Calculated properties

compound & space group & case & method & remark & highest Γ-point phonon frequency [1/cm] & lab value \\
\hline
zinc-blende InP & F-43m & +3% biaxial (001) strain at constant perpendicular cell length & GFN1-xTB (tight binding) & without LO-TO splitting & 301 & unstrained InP (zinc blende (B3), F-43m): highest zone-centre phonon = 306.9 cm⁻¹ (confocal micro-Raman) \\
SnCaO$_2$ & P4mm & - & rVV10 & without LO-TO splitting & 448 & - \\
sphalerite-type CdTe & - & +3.6% uniaxial strain parallel to [001] & GGA-PBEsol & without LO-TO splitting & 143 & unstrained CdTe (F-43m): highest zone-centre phonon = 141 cm⁻¹ (Raman scattering) \\
Cd2SeTe & P3m1 & +2.25% biaxial strain in the (0001) plane, other dimensions held & SevenNet-l3i5 (machine-learned potential) & without LO-TO splitting & 155 & - \\
CuPt-ordered Ga$_2$PAs & R3m & - & PET-OMAD-S+D3(BJ) (machine-learned potential) & without LO-TO splitting & 359 & - \\
Nb$_5$ZrCN$_5$ & P4mm & - & MACE-MPA-0 (machine-learned potential) & without LO-TO splitting & 615 & - \\
B2 KBr & - & in the unit cell of TlBr & MACE-MPA-0 (machine-learned potential) & without LO-TO splitting & 71 & KBr (Fm-3m): highest zone-centre phonon = 115 cm⁻¹ (film, far-infrared transmission) \\
HgCdSSe & R3m & +2.4% uniaxial strain parallel to [0001] & PET-OMAD-S (machine-learned potential) & without LO-TO splitting & 248 & - \\
α-quartz GeO2 & P3221 & at 1.5 GPa & PET-OMat-S (machine-learned potential) & without LO-TO splitting & 883 & GeO2 (P3121) at ambient pressure: highest zone-centre phonon = 960 cm⁻¹ (Raman) \\
zinc-blende GaSb & F-43m & - & GGA-PBE & without LO-TO splitting & 210 & highest zone-centre phonon = 225.6 cm⁻¹ (zinc blende, Raman scattering) \\
WMoSeTe3 & P3m1 & at 2 GPa & rev-vdW-DF2 & without LO-TO splitting & 313 & - \\
rock-salt CsF & Fm-3m & +2% (001) biaxial strain & PBEsol+D3 & without LO-TO splitting & 142 & CsF (Fm-3m): highest zone-centre phonon = 127 cm⁻¹ (film, far-infrared transmission) \\